DFT results

- MgHgS₂ in R3m, #160: vdW-DF-cx volume 24.6 Å³ per atom
- MgHgSe₂ in P3m1, #156, -2.25% uniaxial deformation along [11̄00]: DFT-PBEsol lowest optical phonon at the zone centre (negative if imaginary) 30.54 cm⁻¹
- bcc Fe in Im3̄m, #229, +3% isotropic strain within the (001) plane: DFT (LDA) net magnetic moment 2.00 μB per atom [experiment: unstrained Fe (Im-3m): saturation moment per atom 2.22 μB (from saturation magnetisation)]
- Rb₄ZrSe₄ in P4̄3m, #215, -2% isotropic strain within the (110) plane: DFT-PBEsol energy relative to the unstrained cell 2.669 meV/atom, mean in-plane stress, positive in tension -0.574 GPa
- LiAu₆Cd in P4/mmm, #123: SevenNet-0 (machine-learned potential) formation energy -0.25 eV per atom
- In4GaAlN6 in P3m1: DFT-PBEsol shear modulus (Hill average) 63.01 GPa, Young's modulus (Hill average) 165.8 GPa, elastic constant C11 235.4 GPa, elastic constant C12 106.8 GPa, elastic constant C13 97.84 GPa, elastic constant C33 276.5 GPa
- TlInV2O6 in R-3, R-3 order with 100% unlike pairs: DFT-PBE energy relative to the R3 order 9.951 meV/atom
- ZnCdSe₂ in P3m1, #156: DFT-r2SCAN hole mass (harmonic mean over directions) 0.302 m_e
- RuCoPt₂Si₈ in P4mm, #99: DFT-PBEsol density 7.286 g/cm³, mean distance to the nearest neighbour 2.390 Å, lattice constant a 3.884 Å, lattice constant c 11.71 Å, mean distance from the Pt site to its 8 nearest neighbours 2.487 Å
- Mn₂O₃ in R3̄c, #167, opposite spins on successive (101̄0) layers: DFT-PBEsol (remark: doubtful) largest spin moment on one atom 2.870 μB [experiment: Mn2O3 (Pbca): ordered moment 3.3 μB (for Mn, 2 K, neutron powder diffraction)]
- Pb₂SSe in P2/m, #10, +2% biaxial (010) strain at constant perpendicular cell length: DFT-PBEsol (remark: without LO-TO splitting) highest zone-center phonon frequency 199 cm⁻¹
- HfZrGe2O8 in Pmm2, at 8 GPa: PBE+D3(BJ) longest distance from Ge to its first shell of neighbours 1.916 Å, change in volume -4.652 %